DFT results

According to PBEsol, vanadium indium aluminum carbide (V4InAlC2) (P-6m2, #187) has a formation energy of -0.5 eV per atom. According to r²SCAN, Ga2Al5N4Bi3 (R3m, #160) has a formation energy of -0.5 eV per atom. According to r²SCAN, the Ir-Ru compound IrRu8 (I4/mmm, #139) has a formation energy of 0.1 eV per atom. At the r²SCAN level, the Hf-Mn-Os compound Hf2MnOs3 (R-3m, #166) shows a formation energy of -0.5 eV per atom. According to PBEsol+SOC, the Sr-Ir-Al compound Sr2IrAl2 (C2/m, #12) (remark: doubtful: it includes the strain energy of another functional's geometry) has a formation energy of -0.4 eV per atom. At the r²SCAN level, GaAl4AsSb4 (R3m) shows a formation energy of -0.3 eV per atom. According to PET-OMat-S (machine-learned potential), Mg3HgTeSe3 (Imm2, #44) has a formation energy of -0.9 eV per atom. At the PBEsol level, Cu3SbS4 (Amm2, #38) (Ima2 order) (remark: doubtful: a label or description may not fit the structure that was computed) shows a formation energy of -0.2 eV per atom. Experiment gives Cu3SbS4 (I-42m) a formation enthalpy of -200 kJ/mol, or -0.259 eV/atom (298 K, EMF). At the rVV10 level, the Y-Pt-Ga compound Y2Pt2Ga3 (C2/m, #12) (remark: doubtful: it includes the strain energy of another functional's geometry) shows a formation energy of -0.9 eV per atom. According to r2SCAN+SOC, Sr2Pt3LiAs4 (P-4m2) has a formation energy of -0.9 eV per atom. According to LDA, the W-Co compound WCo3 (P-6m2, #187) (remark: doubtful: it includes the strain energy of another functional's geometry) has a formation energy of 0.2 eV per atom. At the PET-OMat-S (machine-learned potential) level, K2In2S3Te (C2, #5) shows a formation energy of -0.9 eV per atom. At the r2SCAN+D3(BJ) level, CdI2-type silicon(IV) sulfide shows a formation energy of -0.7 eV per atom. Experimentally, SiS2 (Ibam) has a formation enthalpy of -250 kJ/mol (298 K, thermochemical tables). According to PBEsol, the Mn-Pt-Pd-Ni compound MnPtPdNi5 (P4/mmm, #123) has a formation energy of 0.0 eV per atom. At the PBEsol level, ytterbium iron oxide (YbFe2O4) (C2/m, #12) shows a formation energy of -1.9 eV per atom. At the PET-OMat-S (machine-learned potential) level, the Ca-Pt-Zn compound Ca2PtZn2 (Immm, #71) shows a formation energy of -0.6 eV per atom.